DFT results

SiGe (P63/mmc) by DFT-PBE -> volume 18.5 Å³/atom
MgCu2 (I4/mmm) by DFT-PBE -> volume 14.4 Å³/atom; vs measured: MgCu2 (Fd-3m): volume 14.42 Å³/atom (diffraction)
Ag4In (Ccce) by DFT-PBE -> volume 21.1 Å³/atom
Ta5Nb5Si6 (I-4), (001)-plane biaxial strain: +2.4% by DFT-PBE -> volume 16.6 Å³/atom